Computed values

Formula, Symmetry, Case, experiment, Method, Remark, Result
Al4N2AsSb, Pmm2, -, -, PET-OMAD-S (machine-learned potential), doubtful: it relaxed to a cell whose proportions differ from the given one's by over 8%, volume per atom 16.6 Å3/atom
In8P7As, F-43m, -, -, GFN1-xTB (tight binding), -, Vickers hardness predicted by an empirical model 3.611 GPa; longitudinal wave velocity of the polycrystalline aggregate 4.562 km/s; polycrystalline shear wave velocity 2.258 km/s; θD from the mean sound velocity 252.2 K
BiSeO, I4/mmm, -, -, DFT (LDA), -, G_VRH 19.54 GPa; modulus of elasticity (Hill average) 54.43 GPa; elastic modulus C11 143.3 GPa; elastic modulus C12 86.37 GPa; elastic modulus C13 48.48 GPa; elastic modulus C33 120.2 GPa
LaCd2, P6/mmm, -, -, DFT-PBEsol, -, basal-plane ρλ 19.06 10⁻¹⁶ Ω m²; c-axis resistivity scaling figure of merit (ρ0λ) 7.894 10⁻¹⁶ Ω m²
Zr2AlN, R-3m, lattice fixed to that of Zr2InN, -, DFT-r2SCAN, -, average nearest-neighbour interatomic distance 2.497 Å; average distance from the Al site to its 12 nearest neighbors 3.190 Å
Ca3Tl3SeS2Cl3, Cm, -1% strain applied along the [100] axis, -, rVV10, -, volume per atom 28.5 Å3/atom
In2Ga2NAs3, Cm, -, -, DFT-PBEsol, -, G_VRH 35.12 GPa; modulus of elasticity (Hill average) 90.81 GPa; highest phonon frequency at q = 0 for the cell used in the calculation 552.4 cm^-1; mixing energy relative to Ga4NAs3 and In4NAs3 in the Cm structure -18.84 meV atom⁻¹; ν_VRH 0.293; Vickers hardness predicted by an empirical model 5.303 GPa
Tl4H4Te3Se, P1, -, -, HSE06+D3, -, volume per atom 29.5 Å3/atom
zinc-blende magnesium selenide, -, +2.25% (111) biaxial strain, "unstrained MgSe (zinc blende, F-43m): band gap 4.05 eV (300 K)", DD-r²SCANH, -, calculated minimum direct band gap 4.164 eV
HfZrCoNi, Amm2, -, -, DFT-r2SCAN, -, density of states within about 0.2 eV of the Fermi energy 0.790 states/eV per atom; average Fermi velocity 2.961 10⁵ m/s
CoPtSi2, Pmn21, -, -, v2-sregTM, -, density of states within about 0.2 eV of the Fermi energy 0.184 states/eV per atom
Zr3C2, P-3m1, "(11-20) biaxial strain, ε∥ = +1.5%, ε⊥ = 0", -, DFT-HSE06, -, calculated bandgap 0.00 eV
Mo3AlGa2Sb3, Fmm2, "-2.4% biaxial strain in the (100) plane, other dimensions held", -, PET-OMAD-S (machine-learned potential), without LO-TO splitting, highest phonon wavenumber at q = 0 (without LO–TO splitting) 353 cm^-1
MgCd2ZnTe4, R3m, -, -, DFT-PBEsol, -, hole effective mass mh* harmonically averaged over directions 0.200 m₀; G_VRH 14.72 GPa; modulus of elasticity (Hill average) 39.47 GPa; elastic modulus C11 64.13 GPa; elastic modulus C12 30.71 GPa
cuprous hexafluoroantimonate, R-3, -, -, TASK, -, density of states within about 0.2 eV of the Fermi energy 0.341 states/eV per atom; maximum site-projected spin moment 0.077 Bohr magnetons
BaSbO3, R-3, "(11-20) biaxial strain, ε∥ = -2.25%, ε⊥ = 0", "unstrained BaSbO3 (breathing-distorted cubic perovskite, Fm-3m): smallest direct gap 2.54 eV (powder, 300 K, diffuse reflectance spectroscopy)", DFT-HSE06, -, calculated minimum direct band gap 2.817 eV; energy difference ΔE with respect to the unstrained lattice 15.38 meV atom⁻¹; mean in-plane stress (negative in compression) -7.643 GPa
BaCaPF, P4/nmm, -, -, r²SCAN+SOC, -, formation enthalpy -2.34 eV atom⁻¹
Sc3Zn2Cd, P4/mmm, -, -, DFT-r2SCAN, -, intrinsic resistivity at 300 K 26.5 μΩ cm
PoAlGaS4, I-4, -, -, TM, -, CBM effective mass 0.39 m₀
CsH2N, P21/m, -, -, AFQMC, -, E_coh 2.989 eV atom⁻¹
Ga6N4PAs, P3m1, -, -, DFT-PBEsol, -, elastic modulus C44 53.83 GPa; ν_VRH 0.274; Vickers hardness predicted by an empirical model 9.954 GPa; longitudinal wave velocity of the polycrystalline aggregate 6.142 km/s; polycrystalline shear wave velocity 3.425 km/s; θD from the mean sound velocity 467.9 K
NiCr2SnO6, R3, -, -, HISS, -, hole effective mass mh* harmonically averaged over directions 3.028 m₀; maximum site-projected spin moment 2.640 Bohr magnetons
BaCuSi2P3, P21/m, -, -, DFT-r2SCAN, -, "softest optical mode frequency at q = 0 (negative if unstable) 52.33 cm^-1; relative permittivity εr (electronic contribution, averaged over directions) 9.549; n_avg (long-wavelength limit, mean over directions) 3.090"
Mg2VO4, C2/m, -, -, r²SCAN+D3(BJ), -, maximum site-projected spin moment 0.859 Bohr magnetons
palladium monosilicide, P4/nmm, -, -, OFR2, -, density of states within about 0.2 eV of the Fermi energy 0.231 states/eV per atom; average Fermi velocity 7.169 10⁵ m/s
Mg4Te3Se, Pmm2, -, -, DFT-PBEsol, -, "relative permittivity εr (electronic contribution, averaged over directions) 5.447; n_avg (long-wavelength limit, mean over directions) 2.334"
SrAuAg, P-6m2, -, -, WC, -, density of states within about 0.2 eV of the Fermi energy 0.344 states/eV per atom; average Fermi velocity 7.382 10⁵ m/s
Sr3Bi2Se6, R-3m, -1% strain applied along the [1-100] axis, -, MACE-MPA-0+D3(BJ) (machine-learned potential), -, volume per atom 29.2 Å3/atom
Ta2SiP, P4mm, -, -, PET-OMat-S (machine-learned potential), -, elastic modulus C44 50.11 GPa; ν_VRH 0.306; longitudinal wave velocity of the polycrystalline aggregate 4.845 km/s; polycrystalline shear wave velocity 2.562 km/s; θD from the mean sound velocity 340.3 K
BAl4As4Sb, I-4m2, strained +1.5% in shear between [100] and [001], -, DFT-r2SCAN, -, softest optical mode frequency at q = 0 (negative if unstable) 61.66 cm^-1
ZrMo2NbN4, P4/mmm, -, -, SevenNet-0 (machine-learned potential), -, formation enthalpy -0.72 eV atom⁻¹
VWMoRu, F-43m, -, -, OFR2, -, density of states within about 0.2 eV of the Fermi energy 0.942 states/eV per atom; average Fermi velocity 3.381 10⁵ m/s